DFT results

* CaTiMoO5 in Pmn21: r2SCAN compression modulus 74 GPa
* Mn2Co3NiSi2 in P4/nmm: r2SCAN average volume per atom 11.1 A^3/atom
* YNbN2I2 in P21/m: PET-MAD, harmonic (on a structure that the potential relaxed and DFT didn't) frequency of the softest zone-centre optic mode with a machine-learning interatomic potential (negative when imaginary) 27 cm^-1, highest zone-centre mode wavenumber from an ML force field neglecting LO/TO splitting 819 cm^-1, phonon ω_min over cell-doubling q (ML potential, < 0 if imaginary) 14 cm^-1, most negative phonon frequency (MLIP, 0 if no imaginary modes) 0 cm^-1, highest phonon wavenumber calculated with a machine-learning force field 822 cm^-1, mean phonon frequency ⟨ω⟩ (MLIP) 267 cm^-1
* Sr3Fe2O4Cl2 in I4/mmm: r2SCAN+rVV10 maximum local magnetic moment 3.34 Bohr magnetons, magnetisation μ0M 0.00 T, energy gain of the FM state over the most stable alternative spin configuration -163 meV per magnetic atom [experiment: ordered moment = 2.82 μB (for Fe)]
* TlS in P21/c: HSE06 calculated electronic band gap 1.70 eV [experiment: TlS (I4/mcm): band gap = 0.9 eV]
* LiMn4O8 in I41/a: r2SCAN+U compression modulus 195 GPa
* HfAuAl in Pnma: r2SCAN ρ 12.39 g/cm^3, energy relative to competing phases 28 meV per atom, E_coh 5.05 eV/atom, D(EF) 0.42 per eV per atom
* Li2SrCl4 in Ama2: PBE net magnetic moment μ 0.00 μ_B/atom
* K4I3Br in Pm-3m: PBE ρ 2.89 g/cm^3, energy relative to competing phases 11 meV per atom, E_coh 2.66 eV/atom
* Ba2FeO3Br in P4/nmm: r2SCAN+U+rVV10 ρ 5.85 g/cm^3, energy relative to competing phases -14 meV per atom
* CsBaTa2S6 in P-3m1: HSE06 calculated electronic band gap 0.21 eV
* K2CaSnO4 in P2/m: G0W0 from r2SCAN, before the exciton calculated fundamental gap from G0W0 without electron–hole interaction 4.37 eV
* Ga4SiS4 in I-4: HSE06 calculated electronic band gap 3.08 eV
* 2H-AuAlO2: G0W0 with spin-orbit coupling calculated electronic band gap 1.83 eV
* MoAl4 in Im-3m: r2SCAN ρ 3.34 g/cm^3, E_coh 4.05 eV/atom [experiment: MoAl4 (Cm): density = 4.287 g/cm³ (X-ray)]
* Er2CuGa6 in Fm-3m: PBE average volume per atom 18.7 A^3/atom
* orthorhombic KCaCl3: r2SCAN+rVV10 calculated smallest direct gap 6.38 eV
* NbFeP in Pnma: r2SCAN compression modulus 265 GPa
* CaFe(CN)2 in R-3m: r2SCAN ρ 2.62 g/cm^3, energy relative to competing phases 533 meV per atom, E_coh 5.41 eV/atom, D(EF) 0.28 per eV per atom
* MnTiBr5 in P-1: r2SCAN+U+rVV10 average volume per atom 27.8 A^3/atom
* AgTi2S4 in Fd-3m: r2SCAN ρ 4.02 g/cm^3, energy relative to competing phases 23 meV per atom, E_coh 4.70 eV/atom, D(EF) 0.38 per eV per atom
* Gd6O7Se2 in P-3m1: PBE formation energy from the elements -3.17 eV/atom
* epsilon-FeO(OH) in Pmn21: r2SCAN average volume per atom 8.2 A^3/atom [experiment: volume = 8.19 Å³/atom (diffraction)]
* Ba3Fe2O7 in I4/mmm: r2SCAN+U (remark: the magnetic order is undecided) maximum local magnetic moment 3.52 Bohr magnetons, magnetisation μ0M 0.56 T, unsigned degree of spin polarisation at EF 100 %, energy gain of the FM state over the most stable alternative spin configuration 1 meV per magnetic atom
* NaLaS2 in I41/amd: r2SCANh net magnetic moment μ 0.00 μ_B/atom
* Na3Mn2O2S2 in C2: r2SCAN average volume per atom 17.0 A^3/atom
* magnetoplumbite-type CaAl12O19: HSE06 net magnetic moment μ 0.00 μ_B/atom
* CaNiTi2O6 in R3: r2SCAN+U maximum local magnetic moment 1.70 Bohr magnetons, magnetisation μ0M 0.00 T, energy gain of the FM state over the most stable alternative spin configuration -1.8 meV per magnetic atom
* LiFeO2 in P41212: PBE maximum local magnetic moment 3.26 Bohr magnetons, magnetisation μ0M 0.00 T, energy gain of the FM state over the most stable alternative spin configuration -572 meV per magnetic atom [experiment: LiFeO2 (tetragonal, I41/amd): ordered moment = 4.5 μB (for Fe, 77 K)]
* MnMoBr6 in R3: r2SCAN+U+rVV10 maximum local magnetic moment 4.31 Bohr magnetons, magnetisation μ0M 0.37 T, energy gain of the FM state over the most stable alternative spin configuration 4 meV per magnetic atom
* Fe2CrSi in Fm-3m: r2SCAN average volume per atom 10.7 A^3/atom
* Ca4Mn2RuO9 in R3: r2SCAN+U formation energy from the elements -2.49 eV/atom